Calculations on monoclinic Al<sub>6</sub>P<sub>3</sub>As<sub>2</sub>Sb in Cm, #8 with DD-RSH-CAM yield a calculated largest E<sub>g</sub> near the Fermi energy of 1.583 eV and a calculated E<sub>LUMO</sub> − E<sub>HOMO</sub> of 1.583 eV.
Calculations on SnGe2Si7 in Imm2 with TASK yield a calculated largest E<sub>g</sub> near the Fermi energy of 0.573 eV and a calculated E<sub>LUMO</sub> − E<sub>HOMO</sub> of 0.573 eV.
Experiment gives undoped Sr2SnO4 (Cmce) an optical gap of 4.6 eV (roughly, at an unstated temperature, by optical absorption). Calculations on vanadium replacing Sr in orthorhombic Sr<sub>2</sub>SnO<sub>4</sub> in Cmce, #64 (8.33% V doping) with DD-PBE0 (remark: doubtful) yield a calculated largest E<sub>g</sub> near the Fermi energy of 3.139 eV.
With HSE06 hybrid DFT, we obtain for the neutral F vacancy (VF) (next to 1 Cr and 1 Mn) in monoclinic Cr<sub>2</sub>MnZnF<sub>8</sub> in C2/m, #12 (24-atom simulation cell) (remark: not the ground state) a calculated largest E<sub>g</sub> near the Fermi energy of 1.292 eV, a calculated E<sub>LUMO</sub> − E<sub>HOMO</sub> of 1.292 eV, a total magnetic moment per cell of 25 Bohr magnetons and a maximum atom-resolved spin moment of 4.431 Bohr magnetons.
Calculations on a neutral interstitial H atom (H<sub>i</sub>) in rhombohedral CsAcSSe in R3m, #160 (28-atom simulation cell) with DD-RSH-CAM yield a calculated largest E<sub>g</sub> near the Fermi energy of 2.505 eV, a calculated E<sub>LUMO</sub> − E<sub>HOMO</sub> of 2.505 eV and a maximum atom-resolved spin moment of 0.208 Bohr magnetons.
Calculations on the neutral Se vacancy (VSe) in monoclinic BeZn<sub>3</sub>SeTe<sub>3</sub> in Cm, #8 (32-atom simulation cell) with r2SCAN+D4 yield a calculated largest E<sub>g</sub> near the Fermi energy of 1.592 eV and a calculated E<sub>LUMO</sub> − E<sub>HOMO</sub> of 1.592 eV.
As measured, undoped OsP4 (r, CdP4 type, P21/c) has a band gap of 0.4 eV (powder, 300 to 500 K, thermal gap, twice the resistivity activation energy, resistivity vs temperature). With optB86b-vdW, we obtain for a neutral interstitial Li atom (Li<sub>i</sub>) in α-OsP<sub>4</sub> (30-atom simulation cell) a calculated largest E<sub>g</sub> near the Fermi energy of 0.486 eV and a calculated E<sub>LUMO</sub> − E<sub>HOMO</sub> of 0.000 eV.
With MS1, we obtain for monoclinic GeSi<sub>4</sub>C<sub>5</sub> in C2, #5 a calculated largest E<sub>g</sub> near the Fermi energy of 1.238 eV and a calculated E<sub>LUMO</sub> − E<sub>HOMO</sub> of 1.238 eV.
As measured, undoped RuGe (B20 cubic, P213) has a band gap of 0.15 eV (ceramic, electrical resistivity). With HSE06 hybrid DFT, we obtain for Be replacing Ru (BeRu) in B20 RuGe in P2<sub>1</sub>3, #198 (12.5% Be doping) a calculated largest E<sub>g</sub> near the Fermi energy of 0.378 eV and a calculated E<sub>LUMO</sub> − E<sub>HOMO</sub> of 0.378 eV.
When SrSnO3 (Pnma) is measured, the optical gap is 3.88 eV (orthorhombic, powder, UV-Vis reflectance). Calculations on orthorhombic SrSnO<sub>3</sub> in Pnma, #62 with DD-RSH-CAM+SOC yield a calculated largest E<sub>g</sub> near the Fermi energy of 4.962 eV and a calculated E<sub>LUMO</sub> − E<sub>HOMO</sub> of 4.962 eV.
Measurements on AgCNS (C2/c) find a band gap of 3.4 eV (powder, nanostructure, diffuse reflectance). With evGW0@PBEsol, we obtain for orthorhombic AgCNS in Pnnm, #58 a calculated largest E<sub>g</sub> near the Fermi energy of 3.717 eV and a calculated E<sub>LUMO</sub> − E<sub>HOMO</sub> of 3.717 eV.
With DFT-LDA, we obtain for Cd replacing Hg (CdHg) in orthorhombic HHgOF in P2<sub>1</sub>2<sub>1</sub>2<sub>1</sub>, #19 (site fraction 1/8) a calculated largest E<sub>g</sub> near the Fermi energy of 1.167 eV and a calculated E<sub>LUMO</sub> − E<sub>HOMO</sub> of 1.167 eV.
With HISS, we obtain for a neutral P-on-Ga antisite defect (PGa) (site 2 of 2) in rhombohedral In<sub>2</sub>GaP<sub>3</sub> in R3, #146 (24-atom simulation cell) a calculated largest E<sub>g</sub> near the Fermi energy of 0.765 eV and a calculated E<sub>LUMO</sub> − E<sub>HOMO</sub> of 0.765 eV.
Calculations on orthorhombic CaGaAlS<sub>4</sub> in Cmcm, #63 with HSE06 hybrid DFT yield a calculated largest E<sub>g</sub> near the Fermi energy of 2.738 eV and a calculated E<sub>LUMO</sub> − E<sub>HOMO</sub> of 2.738 eV.
In experiments on undoped La4Ti3O12 (R-3), the band gap is 3.95 eV (powder, diffuse reflectance onset). Calculations on Sc replacing Ti (ScTi) (site 2 of 2) in rhombohedral La<sub>4</sub>Ti<sub>3</sub>O<sub>12</sub> in R-3, #148 (site fraction 1/6) with r2SCAN meta-GGA yield a calculated largest E<sub>g</sub> near the Fermi energy of 3.290 eV and a calculated E<sub>LUMO</sub> − E<sub>HOMO</sub> of 0.000 eV.
Measurements on undoped AgInS2 (chalcopyrite, I-42d) find a band gap of 1.9 eV (direct, at unspecified low temperature, electroreflectance). Calculations on Ta replacing In (TaIn) in tetragonal AgInS<sub>2</sub> (site fraction 1/8) with r2SCAN+rVV10 (remark: doubtful: the moment doesn't fit the electron count, so bands are partly filled on this k-mesh) yield a calculated largest E<sub>g</sub> near the Fermi energy of 1.000 eV and a calculated E<sub>LUMO</sub> − E<sub>HOMO</sub> of 0.000 eV.